At the r²SCAN+D3(BJ)-ATM+SOC level, a neutral H interstitial in Ag3GaAl2 (Pmmn) (24-atom cell) shows a N(E) within ~0.4 eV of EF of 0.212 states/eV per atom.
At the HSE level, the As₄Ba₃Si₂ (001) surface (C2/c, monoclinic) (12.9 Å thick) shows a calculated VBM–CBM gap of 1.4 eV.
According to HSE, Ga₃Hf₂W (R-3m, rhombohedral) has a calculated VBM–CBM gap of 0.0 eV.
At the TASK level, the (010) surface of Mg3SSe2 (Cc) (18.6 Å film) shows a VBM depth below vacuum of 6.5 eV.
At the r²SCAN+rVV10 level, Nb₂S₆V (Cm, monoclinic) (remark: doubtful: it includes the strain energy of another functional's geometry) shows a ΔEf of -1.2 eV atom⁻¹.
At the HSE level, LaCuGa (P-62m) shows a calculated VBM–CBM gap of 0.0 eV.
According to HSE, substitutional Au on the Ni site (AuNi) in Al₂FeNi (P4/mmm, tetragonal) (sublattice concentration 1/8) has an energy of substitution of 0.7 eV.
According to HSE, BiPd₂Sb₅Zr₄ (I-42m, tetragonal) has a N(E) within ~0.4 eV of EF of 0.419 states/eV per atom.
At the PET-OMat-S (machine-learned potential) level, the NiRhY₃ (010) surface (P2₁/m, monoclinic) (11.8 Å thick) shows a surface energy γ of 1.0 J m-2.
According to PBEsol+DMFT, the Ni₂PtRh (110) surface (P4mm, tetragonal) (3.8 Å thick) has a maximum dynamically screened moment of a d shell in the paramagnetic state of 0.509 Bohr magnetons, a maximum equal-time d-shell moment of 1.321 Bohr magnetons and a QP mass enhancement of 1.873.
At the HSE06@PBE level, KSb (P2₁/c, monoclinic) shows a calculated maximum gap around the Fermi energy of 1.233 eV and a calculated energy of the lowest unoccupied state relative to the highest occupied state of 1.233 eV. Experiment gives it a band gap of 0.9 eV.
At the HSE level, ReO3-type calcium hexafluorozirconate shows a calculated VBM–CBM gap of 9.3 eV.
According to HSE, a neutral Al-on-Se antisite defect (AlSe) in copper aluminum diselenide (CuAlSe₂) (P4₂/m, tetragonal) (32 atoms per supercell) (remark: doubtful) has a calculated maximum gap around the Fermi energy of 0.774 eV. Measurements on undoped CuAlSe2 (chalcopyrite, I-42d) find a band gap of 2.67 eV (298 K).
At the r²SCAN level, substitutional Ni on the Al site (NiAl) (site 2 of 7) in Al₁₁Hf₅ (P4mm, tetragonal) (sublattice concentration 1/22) shows an a of 4.040 Å, a c of 16.80 Å, a mean dopant–neighbour distance over the 12 closest atoms of 2.813 Å and a change in cell volume per atom of -1.019 %.
At the HISS level, a neutral Se vacancy defect (VSe) (site 3 of 6) in Mo₂Se₆Ti (P3m1, trigonal) (36 atoms per supercell) shows a N(E) within ~0.4 eV of EF of 0.105 states/eV per atom.
According to HSE, ordered Pb₃CdSe₀.₅Te₃.₅ (Pm, monoclinic) has a calculated maximum gap around the Fermi energy of 0.908 eV and a calculated energy of the lowest unoccupied state relative to the highest occupied state of 0.908 eV.
According to BEEF-vdW, the (10-10) surface of HCoO2 (R-3m) (8.2 Å film) (remark: doubtful: it includes the strain energy of another functional's geometry) has a surface energy γ of 2.1 J m-2.
According to r²SCAN, substitutional As on the C site (AsC) in magnesium cyanamide (MgCN₂) (R-3m, rhombohedral) (sublattice concentration 1/8) (remark: doubtful) has a calculated maximum gap around the Fermi energy of 1.081 eV.
At the r²SCAN level, substitutional Ti on the Zr site (TiZr) (13-fold site) in FeSb₂Zr₆ (P-62m, hexagonal) (Ti doping level: 5.56%) shows an a of 7.795 Å, a c of 3.603 Å, a mean dopant–neighbour distance over the 13 closest atoms of 3.199 Å and a change in cell volume per atom of -0.858 %.
At the OFR2 level, Ta3W4 (I4/mmm) shows a N(E) within ~0.4 eV of EF of 0.616 states/eV per atom.
According to OFR2, substitutional Zn on the Cu site (ZnCu) in Ag₂CuSbTe₄ (I-42m, tetragonal) (sublattice concentration 1/5) has a N(E) within ~0.4 eV of EF of 0.448 states/eV per atom.
At the BEEF-vdW level, the (10-10) surface of SrSiV2O8 (P-3) (4.6 Å film) shows an electron affinity of 5.5 eV.
At the GGA-PBEsol level, MoPt₄Rh₄ (I4/mmm, tetragonal) shows a N(E) within ~0.4 eV of EF of 0.965 states/eV per atom.
At the GGA-PBEsol level, substitutional Ge on the P site (GeP) in BiMg₂O₆P (Cmcm, orthorhombic) (sublattice concentration 1/4) shows a total magnetic moment per cell of 1 Bohr magnetons and a largest single-site spin moment (m_max) of 0.426 Bohr magnetons.
According to r²SCAN, the (001) surface of ZrS2 (Fd-3m) (12.9 Å film) has a VBM depth below vacuum of 6.1 eV. Experiment gives ZrS2 (P-3m1) an ionisation energy of 6.9 eV (single crystal, (001) face, photoemission threshold).
At the revTPSS level, a neutral Ge vacancy defect (VGe) (site 9 of 14) in ordered Sn₀.₀₆₂₅Ge₀.₈₇₅Si₀.₀₆₂₅ (R3m, rhombohedral) (48 atoms per supercell) shows a largest single-site spin moment (m_max) of 0.000 Bohr magnetons.
According to GGA-PBEsol, substitutional Zn on the Sn site (ZnSn) (site 1 of 2) in Ag₅Au₄InSn₂ (P3m1, trigonal) (sublattice concentration 1/8) has an energy of substitution of -0.6 eV.
According to r²SCAN, a (100) film of Cu8Al (about 8 Å thick ({110} on the underlying cubic axes)) (remark: doubtful) has a N(E) within ~0.2 eV of EF of 0.279 states/eV per atom.
At the PET-MAD-S 1.6 (machine-learned potential) level, substitutional Cl on the Te site (ClTe) (site 1 of 3) in NbS₅Te₃W₃ (P3m1, trigonal) (sublattice concentration 1/12) (remark: doubtful: it includes the strain energy of another functional's geometry) shows an energy of substitution of -0.5 eV.
At the DFT-LDA level, NiHfP2 (P4/nmm) shows a N(E) within ~0.4 eV of EF of 0.508 states/eV per atom.
According to GGA-PBEsol, AgCaLaTe₃ (P2₁/m, monoclinic) has a ΔEf of -1.2 eV atom⁻¹.
At the GGA-PBEsol level, the (10-11) facet of strontium oxide (SrO) (P6₃/mmc, hexagonal) (14.9 Å thick) shows a VBM depth below vacuum of 4.5 eV.